Q: What does DFT-r2SCAN give for tetragonal BeCaGe (space group P4/nmm, tetragonal)?
A: The mean atomic volume is 18.6 Å^3/atom.

Q: What does DFT-r2SCAN give for gadolinium aluminate perovskite (space group Pnma, orthorhombic)?
A: The mean atomic volume is 10.4 Å^3/atom.
Experiment gives it a volume of 10.38 Å³/atom (295 K, diffraction).

Q: What does DFT-r2SCAN give for rhombohedral TlLi6SbO6 (space group R-3m, rhombohedral)?
A: The mean atomic volume is 10.2 Å^3/atom.

Task: estimate the r²SCAN+rVV10 result for orthorhombic InO4N (space group Pcca, orthorhombic).
Answer: mean atomic volume 10.8 Å^3/atom

Task: estimate the DFT-r2SCAN result for tetragonal Ir2LaGe2 (space group P4/nmm, tetragonal).
Answer: mean atomic volume 18.7 Å^3/atom

Q: What does r²SCAN+D4 give for ZrSiTe (space group P4/nmm)?
A: The mean atomic volume is 22.6 Å^3/atom.
As measured, it has a volume of 21.66 Å³/atom (295 K, diffraction).

Q: What does DFT-r2SCAN give for Ti2Sb (space group I4/mmm)?
A: The mean atomic volume is 19.1 Å^3/atom.

Task: estimate the optB86b-vdW result for rhombohedral Lu2CI2 (space group R-3m, rhombohedral).
Answer: mean atomic volume 25.1 Å^3/atom

Q: What does r²SCAN+rVV10 give for orthorhombic MoW2Se6 (space group Cmcm, orthorhombic)?
A: The mean atomic volume is 20.7 Å^3/atom.

Task: estimate the DFT-PBE result for cubic Al4UTh (space group F-43m, cubic).
Answer: mean atomic volume 20.5 Å^3/atom

Task: estimate the DFT-r2SCAN result for rhombohedral PaSm2PO4 (space group R-3m, rhombohedral).
Answer: mean atomic volume 16.1 Å^3/atom

Task: estimate the r²SCAN+rVV10 result for cubic PtReSc2 (space group Fm-3m, cubic).
Answer: mean atomic volume 16.9 Å^3/atom